Ba2Te7O16 (C2)
functional: PBE0
E_form: -1.31 eV/atom

ScAuSi (F-43m), gap: G0W0, wavelength: 365, period: 100, width: 30, height: 150
functional: Meep, on r2SCAN with the gap of G0W0@r2SCAN
extinction ratio of the wire-grid polariser at a wavelength of 365 nm: 37.6 dB
pass-axis transmittance of the wire grid at 365 nm: 64 %

AlSb (P63mc)
functional: perturbation theory (r2SCAN)
high-frequency dielectric constant ε_∞ used in the AMSET calculation: 10.2

lithium iron rhodium silicide LiFeRhSi3 (P-3m1, #164)
functional: r²SCAN
G-modulus: 54 GPa
elastic modulus (E): 142 GPa

PtGeTe (P2_13, #198)
functional: Boltzmann transport at a constant relaxation time (r2SCAN's bands fitted to HSE06's, with spin-orbit coupling)
Seebeck coefficient at 600 K and an electron concentration of 10²¹ cm⁻³ in the constant relaxation time approximation: -113 μV K⁻¹
conductivity effective mass m*_c at 600 K for a hole concentration of 10²¹ cm⁻³: 0.35 mₑ
Seebeck coefficient at 600 K and a hole concentration of 10²¹ cm⁻³ in the constant relaxation time approximation: 88 μV K⁻¹
ratio of the maximum n-type power factor along the best axis to the worst-axis power factor at the same carrier concentration and 600 K: 1.0
peak σS² along the most favourable axis relative to σS² along the least favourable axis at equal p-type doping (600 K): 1.0
Fermi surface complexity factor at an electron concentration of 10²¹ cm⁻³ and 600 K: 4.8

thallium cadmium zinc telluride Tl4CdZn5Te8 (C2, #5)
functional: HSE06
computed energy gap: 1.90 eV

sodium nickel silicide Na6Ni3Si46 (Pm-3, #200)
functional: HSE06
calculated density: 2.50 g/cm^3
energy relative to the most stable decomposition products: 59 meV per atom

BaGeSb2 (I-42d)
functional: HSE06+D3
magnetic moment per atom: 0.00 Bohr magnetons per atom

ScBeSi (P63/mmc), spin-orbit: if heavy
functional: r²SCAN
electrical resistivity of a square nanowire 8 nm wide at 300 K (r2SCAN, with any SOC correction): 25.6 μΩ-cm

famatinite-type AlGa3As4
functional: r2SCAN+rVV10
bulk modulus B_0: 76 GPa

thorium(IV) phosphide (Th3P4) (I-43d, #220)
functional: HSE06
smallest HSE06 direct gap between the first and second conduction bands near the band edge (up to 5 eV): 0.00 eV
limited density-of-states mass m_d for electrons with the HSE06 hybrid functional: 0.48 mₑ

RbCuF3 (I4/mcm)
functional: r²SCAN
G-modulus: 29 GPa
elastic modulus (E): 73 GPa

columbite-type nickel metavanadate(310) surface
functional: r2SCAN+U
surface energy: 0.80 J m-2

Al4Mg3C4S (R-3m, #166)
functional: r²SCAN
E_form: -0.41 eV/atom

FeB-type HfB (Pnma), (210) surface
functional: r²SCAN
WF: 3.93 eV

lanthanum gallium aluminum oxide La3Ga3Al2O12 (Ia-3d, #230)
functional: HSE06
computed energy gap: 5.02 eV

magnesium beryllium sulfide MgBeS2 (I-42d, #122)
functional: HSEsol
computed energy gap: 3.96 eV

magnesium cadmium tin oxide MgCdSn2O6 (R3, #146), temperature: 300, bands: hse06, carriers: electrons, doping: 19
functional: strained cells' stresses (r2SCAN)
longitudinal modulus used as AMSET input: 240 GPa

VWP4 (Cm)
functional: r²SCAN
calculated density: 6.97 g/cm^3
energy relative to the most stable decomposition products: 9 meV per atom
cohesive energy E_c: 4.90 eV/atom
total DOS at the Fermi energy: 0.31 per eV per atom

Ba4Ti4(CN2)F22 (P-1)
functional: r2SCANh, of the electrons alone, at long wavelengths
RI: 1.640
Δn: 0.221

Ca2N (R-3m), (10-17) surface
functional: r²SCAN
WF: 2.47 eV
expt.: Ca2N (R-3m): work function = 3.5 eV (photoemission)

β-brass (ZnCu) (Pm-3m, #221)
functional: GGA-PBEsol
electron-phonon resistivity at 300 K: 4.3 μΩ-cm
expt.: resistivity = 5 μΩ cm

titanium tungsten oxide TiWO4 (Cmmm, #65)
functional: r2SCAN+rVV10
computed energy gap: 0.00 eV

CuRbTeS3 (P2_13, #198)
functional: r²SCAN
electronic contribution to the dielectric constant from r2SCAN: 4.99